Simulation summary

1. MgHg₂CdTe₄ (No. 121): r2SCAN+rVV10 volume 34.4 Å^3/atom
2. Hf3Te4 (P63/m): r2SCAN+rVV10 net magnetic moment μ 0.00 Bohr magnetons per atom
3. Ti₆CO₂ (No. 162), aluminum interstitial defect: r2SCAN (remark: with one C atom pushed out of its site) volume change on inserting one Al atom 23.2 Å³
4. AlTa₂O₆ (No. 65), non-spin-polarized: r2SCAN volume 10.7 Å^3/atom
5. CaAs₂P (No. 2): r2SCAN+rVV10 rigidity modulus 33 GPa, E-modulus 81 GPa
6. Ba3SeO6 (C2/m), (010) surface: r2SCAN+rVV10 γ_surf 0.84 J m-2
7. Y₄As₃(0001) surface (No. 166): r2SCAN+rVV10 γ_surf 1.07 J m-2
8. MgAu₂F₈ (No. 14): r2SCAN volume 13.9 Å^3/atom; vs measured: volume = 14.02 Å³/atom (diffraction)
9. wurtzite InN(101̄0) surface: r2SCAN γ_surf 1.45 J m-2
10. ZrSeS2 (P21/m): HSE06 calculated electronic band gap 1.19 eV
11. AgPS (No. 62): HSE06 calculated smallest valence-to-conduction band separation at the same k-point 1.08 eV, calculated electronic band gap Eg with SOC included 0.87 eV
12. ordered Hf₀.₂₅Zr₀.₇₅(112̄1) surface (No. 194): r2SCAN γ_surf 1.96 J m-2
13. Nb4CrSi3 (I4/mcm), (101) surface: r2SCAN work function Φ 4.05 eV
14. rhombohedral Bi2Te3 (R-3m): r2SCAN+D4 E_f -0.27 eV/atom; vs measured: formation enthalpy = -78.7 kJ/mol (hexagonal, 298 K)
15. A-site-ordered perovskite Cu₃Mn₄ThO₁₂: r2SCAN E_f -2.00 eV/atom
16. Ti₃Cu₂ (No. 139): revTPSS net magnetic moment μ 0.00 Bohr magnetons per atom